DFT results

Task: estimate the DFT-PBEsol result for A15 trichromium silicide (ε_biax = -1% in the (110) plane).
Answer: DOS near E_F (about ±0.2 eV) 0.673 states/eV per atom, strain energy 3.959 meV/atom and average in-plane stress (tensile positive) -5.614 GPa

Q: What does rev-vdW-DF2 give for VGe2Sb [R3m]?
A: The mean atomic volume is 19.9 A^3/atom.

Q: What does DFT (LDA) give for SrZrO3 [Imma]?
A: The calculated energy band gap is 3.55 eV.

Task: estimate the PET-OMat-S (machine-learned potential) result for C49 titanium digermanide.
Answer: mean atomic volume 16.4 A^3/atom
Experiment gives TiGe2 (Fddd) a volume of 15.97 Å³/atom (diffraction).

Q: What does DFT (LDA) give for SnIn [P63/mmc]?
A: The DOS near E_F (about ±0.2 eV) is 0.493 states/eV per atom and the Fermi-surface average of v_F is 10.51 10⁵ m/s.

Q: What does PBEsol+U give for AlIn2Cu3O6 [P-3m1]?
A: The mean atomic volume is 12.4 A^3/atom.

Task: estimate the DFT-PBEsol result for MoPO5 [P4/n].
Answer: magnetization M 0.14 Bohr magnetons per atom

Task: estimate the SevenNet-l3i5 (machine-learned potential) result for Nb2Ta2TiN5 [C2/m] (+1% biaxial strain parallel to (001), zero out-of-plane strain).
Answer: strain energy 4.475 meV/atom and average in-plane stress (tensile positive) 6.587 GPa

Task: estimate the LAK result for FeTiBi2O6 [Amm2] (ε_biax = -4.5% in the (001) plane).
Answer: largest single-site spin moment (m_max) 3.607 Bohr magnetons

Task: estimate the PET-OMAD-S (machine-learned potential) result for hafnium(IV) oxide (HfO2) [P42/nmc] (+1% [001] uniaxial strain).
Answer: lowest zone-center optical phonon frequency (negative if imaginary) 76.63 cm^-1

Q: What does DFT-PBE give for Al2PAs [R3m] (at 0.5 gigapascals)?
A: The ΔV/V_0 is -0.659 %.

Q: What does PET-OMat-S (machine-learned potential) give for FeCoNi2 [Pmm2]?
A: The incompressibility is 176 GPa.

Q: What does DFT-PBE give for silver iron oxide (AgFeO2) [Cmcm] (+3% [100] uniaxial strain, lateral dimensions fixed)?
A: The average nearest-neighbor distance ⟨d_NN⟩ is 2.068 Å, the shortest O nearest-neighbour distance is 2.054 Å and the distance from O to its farthest first-shell neighbor is 2.111 Å.

Task: estimate the DFT-PBEsol result for Cs3BrI2 [C2/m].
Answer: hole effective mass m_h* harmonically averaged over directions 1.070 m_0, Hill shear modulus 7.93 GPa and Hill-averaged Young's modulus 19.90 GPa

Q: What does HSE06@PBE give for Ga2AlInO6 [R3] (-3% biaxial strain in the (0001) plane)?
A: The calculated direct band gap is 4.420 eV.

Task: estimate the DFT (LDA) result for thallium thiogallate (TlGaS2) [P-6m2].
Answer: heat of formation -0.42 eV per atom

Q: What does PET-OMAD-S (machine-learned potential) give for WZr3N4 [P-6m2]?
A: The Hill shear modulus is 139.7 GPa, the Hill-averaged Young's modulus is 354.9 GPa, the elastic stiffness c11 is 452.9 GPa, the elastic stiffness c12 is 161.3 GPa, the elastic stiffness c13 is 167.1 GPa and the elastic stiffness c33 is 420.2 GPa.

Task: estimate the DFT-PBEsol result for a two-dimensional crystal of GaInS2 (isotropic in-plane strain of +1%) (remark: without LO-TO splitting).
Answer: highest optical phonon frequency at Γ 326 cm^-1

Task: estimate the DFT-r2SCAN result for CdRh2O4 [Fd-3m].
Answer: D_calc 7.412 g/cm³, average nearest-neighbor distance ⟨d_NN⟩ 2.075 Å, unit-cell edge length a 8.815 Å and avg. NN distance at the Cd site (4 neighbors) 2.186 Å
Measurements on it find a = 8.781 Å (spinel).

Task: estimate the MACE-MPA-0 (machine-learned potential) result for P2TaNbO8 [I-4m2].
Answer: mean atomic volume 11.2 A^3/atom

Q: What does LAK give for strontium hafnium oxide (SrHfO3) [R3m] (using the SrTiO3 cell parameters) (remark: doubtful)?
A: The hole effective mass m_h* harmonically averaged over directions is 1.161 m_0.

Task: estimate the DFT-r2SCAN result for Al3CuNiRh [P4mm].
Answer: DOS near E_F (about ±0.2 eV) 0.289 states/eV per atom

Task: estimate the DFT-PBE result for Ca3SiS [Pm-3m].
Answer: Hill shear modulus 27.94 GPa, Hill-averaged Young's modulus 68.23 GPa, elastic stiffness c11 109.3 GPa, elastic stiffness c12 6.46 GPa and elastic stiffness c44 18.11 GPa

Q: What does PW91 give for Mg2CdZnSe4 [P3m1] (remark: doubtful: it includes the strain energy of another functional's geometry)?
A: The heat of formation is -0.97 eV per atom.

Task: estimate the DFT (LDA) result for In2PAs [P-4m2] (ε_biax = +1% in the (100) plane).
Answer: strain energy 1.872 meV/atom and average in-plane stress (tensile positive) 1.153 GPa

Task: estimate the DFT-PBE result for NiPdCoRu [Pmmm] (ε_biax = -3% in the (001) plane).
Answer: unit-cell edge length a 3.431 Å, b-axis lattice constant 3.661 Å, cell length c 4.000 Å, D_calc 10.74 g/cm³, average nearest-neighbor distance ⟨d_NN⟩ 2.509 Å and shortest Ni nearest-neighbour distance 2.509 Å

Task: estimate the DFT-r2SCAN result for Zr4GeBi7 [Pm].
Answer: heat of formation -0.35 eV per atom

Task: estimate the MACE-MPA-0+D3(BJ) (machine-learned potential) result for lithium metaniobate (LiNbO3) [C2/m] (ε_biax = -1% in the (001) plane).
Answer: strain energy 1.839 meV/atom and average in-plane stress (tensile positive) -2.501 GPa

Task: estimate the DFT-PBEsol result for wurtzite AlN [P63mc] (-0.5% uniaxial strain along [0001]).
Answer: hole effective mass m_h* harmonically averaged over directions 0.655 m_0, strain energy 0.266 meV/atom and axial stress under uniaxial loading (tensile positive) -1.538 GPa

Task: estimate the DFT-r2SCAN result for AlGa2InSb4 [P1] (P1 chemical order, 67% hetero-pairs) (remark: doubtful: the gap is so narrow that the bands may be inverted).
Answer: m_e* 0.02 m_0

Task: estimate the DFT-PBEsol result for nickelous oxide (NiO) [R-3m] (ε_biax = +2% in the (11-20) plane).
Answer: mean atomic volume 8.9 A^3/atom
Experiment gives unstrained NiO (Fm-3m) a volume of 9.12 Å³/atom (diffraction).

Task: estimate the SevenNet-l3i5 (machine-learned potential) result for Co2Li11 [I-43m] (remark: not the ground state).
Answer: Hill shear modulus 14.28 GPa, Hill-averaged Young's modulus 35.61 GPa, elastic stiffness c11 45.02 GPa, elastic stiffness c12 12.66 GPa, elastic stiffness c44 13.14 GPa and Poisson's ratio (Hill) 0.247